Benchmark for AlB2-type ScB2

Lattice constant c
- calculated, LAK: 3.54 Å
- calculated, r2SCAN+rVV10: 3.519 Å
- calculated, DFT-LDA: 3.456 Å
- calculated, r2SCAN meta-GGA: 3.527 Å
- calculated, revPBE: 3.545 Å
- calculated, GGA-PBEsol: 3.484 Å
- calculated, HSE06 hybrid DFT: 3.512 Å
- calculated, PBE+D3: 3.484 Å
- calculated, PBE0: 3.51 Å
- calculated, HSE06+D3: 3.466 Å
- calculated, optB88-vdW: 3.526 Å
- calculated, B3LYP: 3.549 Å
- calculated, GGA-PBE: 3.525 Å
- calculated, RPBE: 3.552 Å
- lab: 3.518 Å (hexagonal)

Thermal expansion at 300 K
- calculated, PET-OMAD-S (machine-learned potential): 5.47 10⁻⁶/K
- calculated, PBEsol, fully quasi-harmonic: 6 10⁻⁶/K
- calculated, r2SCAN, quasi-harmonic to first order: 6 10⁻⁶/K
- calculated, PBEsol, quasi-harmonic to first order: 5.9 10⁻⁶/K
- calculated, GGA-PBEsol: 5.651 10⁻⁶/K
- calculated, r2SCAN meta-GGA: 5.78 10⁻⁶/K
- lab: 7.1 10⁻⁶/K (293 to 873 K, average over directions)

Bulk modulus
- calculated, optB88-vdW: 192 GPa
- calculated, optB86b-vdW: 195 GPa
- calculated, GGA-PBEsol: 200.6 GPa
- calculated, GGA-PBE: 192 GPa
- calculated, SCAN: 199 GPa
- calculated, PET-OMAD-S (machine-learned potential): 177.9 GPa
- calculated, rVV10: 191 GPa
- calculated, r2SCAN meta-GGA: 196 GPa
- calculated, PBE0: 202 GPa
- calculated, r2SCAN0: 204 GPa
- calculated, BLYP: 181 GPa
- calculated, rev-vdW-DF2: 192.3 GPa
- calculated, DFT-LDA: 212 GPa
- calculated, HSE06 hybrid DFT: 201 GPa
- lab: 196 GPa (powder, high-pressure X-ray diffraction)